DFT results

compound & space group & theory & shear modulus [GPa] & E [GPa] & ν & calculated density [g/cm3] & bulk modulus of elasticity [GPa] & universal elastic anisotropy index & experiment \\
\hline
Pd3ScY2 & P-3m1 & DFT-r2SCAN & 30.4 & 82.9 & 0.36 & 7.39 & 101 & 0.15 & - \\
beta-AuSe & C2/m & r2SCAN+rVV10 & 12.2 & 32.6 & 0.33 & 9.78 & 27.1 & 6.4 & - \\
alpha-Mn2GeO4 & - & r2SCAN+U & 46.8 & 124 & 0.33 & 4.78 & 118 & 0.32 & density 4.79 g/cm³ (α, olivine type, X-ray density), bulk modulus 123 GPa (olivine, powder, 300 K, high-pressure synchrotron x-ray diffraction) \\
HoMn6Ge6 & P6/mmm & DFT-r2SCAN & 98.1 & 237 & 0.21 & 8.20 & 134 & 0.11 & - \\